{"compound": "Zn2NBr", "space_group": "Pna21", "method": "r2SCAN", "static εr": 20.8}
{"compound": "As2TeSe6", "space_group": "C2/m", "method": "r2SCAN+rVV10", "mean atomic volume [Å³/atom]": 24.3}
{"compound": "MnGa2Se4", "space_group": "I-4, #82", "method": "r2SCAN and PBEsol+U", "piezoelectric stress coefficient e33 maximized over crystal orientation [C/m²]": 0.07, "largest longitudinal piezoelectric charge coefficient [pC/N]": 1.3, "largest shear piezoelectric strain coefficient [pC/N]": 4.3, "magnitude of the hydrostatic piezoelectric coefficient dh [pC/N]": 0.0, "maximum longitudinal piezoelectric voltage coefficient [mV m/N]": 14.1, "max. coupling kt² [%]": 0.1}
{"compound": "monoclinic NbTe2", "space_group": "C2/m, #12", "method": "r2SCAN+rVV10", "mean atomic volume [Å³/atom]": 26.6, "measured": "volume 26.20 Å³/atom (diffraction)"}
{"compound": "ordered In0.75Al0.25P", "space_group": "P-43m, #215", "method": "r2SCAN", "wavenumber of the most intense Raman band [cm^-1]": 308, "Raman peak area percent (strongest line)": 37, "Raman scattering efficiency S of the strongest mode [×10⁻⁹ per cm per sr]": 740, "Raman efficiency summed over all modes [×10⁻⁹ per cm per sr]": 2000, "average electronic permittivity εel": 8.91}
{"compound": "CoTi4(PO4)6", "space_group": "R-3, #148", "system": "evaluated at temperature T = 600 K", "method": "r2SCAN+U", "a-axis κph within one 100 nm crystallite [W/(m K)]": 1.8, "κL ∥ b (within one 100 nm grain) [W/(m K)]": 1.8, "lattice thermal conductivity κL of an individual 100 nm crystallite along the c axis [W/(m K)]": 1.5}
{"compound": "PrOBr", "space_group": "P4/nmm, #129", "system": "electrons", "method": "r2SCAN + SOC", "thermoelectric power (TEP) at 600 K with doping of 1e+18 per cubic centimetre [uV/K]": -759, "thermoelectric power (TEP) at 600 K with doping of 1e+19 per cubic centimetre [uV/K]": -561, "thermoelectric power (TEP) at 600 K with doping of 1e+20 per cubic centimetre [uV/K]": -364, "thermoelectric power (TEP) at 600 K with doping of 1e+21 per cubic centimetre [uV/K]": -179}
{"compound": "X2-Sc2SiO5", "system": "evaluated at temperature T = 600 K", "method": "r2SCAN", "median free path ℓ of the phonons that carry heat [nm]": 8.7, "κ-weighted median phonon speed [km s⁻¹]": 4.0, "median lifetime of the phonons responsible for heat conduction [ps]": 2.2}